At the vdW-DF3-opt1 level, Ga₅AlAs₆ [No. 21] (remark: doubtful: it includes the strain energy of another functional's geometry) shows an energy of formation of -0.34 eV per atom.

According to PET-MAD-S 1.6 (machine-learned potential), HgCd₂S₂Te [No. 156] has a volume of 28.6 Å³ per atom.

At the GGA-PBEsol level, tetragonal zircon bismuth vanadium tetraoxide [No. 141] shows a lowest optical phonon at the zone centre (negative if imaginary) of 70.10 cm⁻¹, a mean lattice thermal conductivity at 300 K of 2.356 W/(m K), a lattice thermal conductivity across the c axis at 300 K of 2.004 W/(m K), a lattice thermal conductivity along the c axis at 300 K of 3.058 W/(m K) and a mean lattice thermal conductivity at 300 K with a single isotope of each element of 2.357 W/(m K). When BiVO4 (C2/c) is measured, the thermal conductivity is 1.74 W/(m K) (polycrystal, 96% dense, 295 K, laser flash diffusivity with DSC heat capacity).

At the r2SCAN-L level, Ir3In2Al [P4/mmm] shows a volume of 15.9 Å³ per atom.

At the r²SCAN level, Cu5In [P-62m] shows a density of 9.190 g/cm³, a mean distance to the nearest neighbour of 2.581 Å, a lattice constant a of 4.602 Å, a lattice constant c of 4.262 Å and a mean distance from the Cu site to its 12 nearest neighbours of 2.636 Å.

According to GGA-PBEsol, ordered Sn₀.₅Ge₀.₂₅Si₀.₂₅ [No. 12] has a volume of 27.4 Å³ per atom.

At the r²SCAN level, Ru₃Ga [No. 225] shows a theoretical band gap of 0.00 eV.

At the HSE level, RuAsP [Pmn21] (+2% biaxial strain in the (001) plane) shows a theoretical band gap of 0.92 eV. Experimentally, unstrained RuAsP (phase not stated) has an optical gap of 0.8 eV (298 K, approximate, sintered powder, diffuse reflectance).

At the HSE03 level, Au₈Sn [No. 139] shows a volume of 18.2 Å³ per atom.

At the optB86b-vdW level, CoAlSi [No. 11] shows a density of states within about 0.2 eV of the Fermi level of 0.496 states/eV per atom.

According to HISS, MgRuIn [Pmmm] (remark: without LO-TO splitting) has a top optical phonon of 313 cm⁻¹.

At the PBEsol+U level, Zr₃TiO [No. 221] shows a density of states within about 0.2 eV of the Fermi level of 0.852 states/eV per atom, a shear modulus (Hill average) of 70.65 GPa, a Young's modulus (Hill average) of 181.5 GPa, an elastic constant C11 of 228.7 GPa, an elastic constant C12 of 96.43 GPa and an elastic constant C44 of 73.81 GPa.